Simulation summary

r2SCAN predicts that L11 PtCu [#166] has a volumetric mass density of 15.77 g/cm³, an atomisation energy per atom of 4.97 eV per atom and a DOS at E_F of 0.38 per eV per atom. Experimentally, PtCu (hongshiite, R-3m) has a density of 15.63 g/cm³.

r2SCAN+rVV10 predicts that Cs4PdBr2 [I-42d] has a volumetric mass density of 4.48 g/cm³, an E_hull (compound itself excluded from the hull) of 36 meV/atom and an atomisation energy per atom of 2.64 eV per atom.

r2SCAN gives VRuP [#62] (spin polarisation off) a modulus of elasticity in shear of 101 GPa and an elastic modulus of 269 GPa.

r2SCAN+rVV10 gives BiSiTe3 [#162] a magnetic moment per atom of 0.00 μ_B/atom.

r2SCAN+rVV10 predicts that Bi2VTe4 [#166] has an E_form of -0.33 eV per atom.

r2SCAN predicts that Rb2RuNbO6 [R-3] has a volumetric mass density of 4.77 g/cm³, an E_hull (compound itself excluded from the hull) of 25 meV/atom and an atomisation energy per atom of 5.16 eV per atom.

PBE gives Na2PtO2 [Immm] an E_form of -1.09 eV per atom.

r2SCAN gives MnThN2 [#152] an E_form of -1.26 eV per atom.

HSE06 predicts that Cs2Pd3Se4 [Fmmm] has a calculated minimum direct band gap of 2.08 eV.

r2SCAN+U predicts that Li3Cr2O5 [C2/m] (remark: the magnetic order is undecided) has a magnetic moment per atom of 0.50 μ_B/atom.

r2SCAN predicts that TlMo3Te3 [#176] has a volumetric mass density of 7.76 g/cm³, an E_hull (compound itself excluded from the hull) of -93 meV/atom and an atomisation energy per atom of 4.04 eV per atom.

PBE predicts that Hf(TeO3)2 [#14] has a volumetric mass density of 5.10 g/cm³ and an atomisation energy per atom of 5.15 eV per atom.

r2SCAN gives Sr2CoReO6 [#14] an average volume per atom of 12.2 Å³ per atom. In experiments on Sr2CoReO6 (I4/m), the volume is 12.30 Å³/atom (diffraction).

r2SCAN gives ZrHgGeTe [#129] a magnetic moment per atom of 0.00 μ_B/atom.

r2SCAN+D4 predicts that ordered Ta0.5Nb0.5I4 [#9] has an average volume per atom of 37.2 Å³ per atom.

r2SCAN+rVV10 predicts that Na2CuP [#63] has an average volume per atom of 19.1 Å³ per atom. When Na2CuP (Cmcm) is measured, the volume is 20.05 Å³/atom (diffraction).

r2SCAN gives CsNa5P2 [P3m1] a volumetric mass density of 2.24 g/cm³, an E_hull (compound itself excluded from the hull) of 33 meV/atom and an atomisation energy per atom of 2.02 eV per atom.

r2SCAN+rVV10 predicts that ScSeBr [#160] has an average volume per atom of 26.9 Å³ per atom.

r2SCAN+U predicts that Rb2CoO3 [#63] has a largest site-resolved magnetic moment of 2.13 Bohr magnetons, a J_s of 0.00 T and an E(lowest non-FM order) − E(FM) of -34 meV per magnetic atom.

r2SCAN gives ThNiP [#187] an average volume per atom of 18.4 Å³ per atom.

r2SCAN+rVV10 gives KSc(C2O4)2·2H2O [#180] a volumetric mass density of 1.92 g/cm³, an E_hull (compound itself excluded from the hull) of 62 meV/atom and an atomisation energy per atom of 5.31 eV per atom.

PBE gives CsTlTe [#62] an E_form of -0.72 eV per atom.

r2SCAN gives Ta2TcRh [#225] a magnetic moment per atom of 0.00 μ_B/atom.

r2SCAN predicts that Nb2NiB2 [#127] has an E_form of -0.63 eV per atom.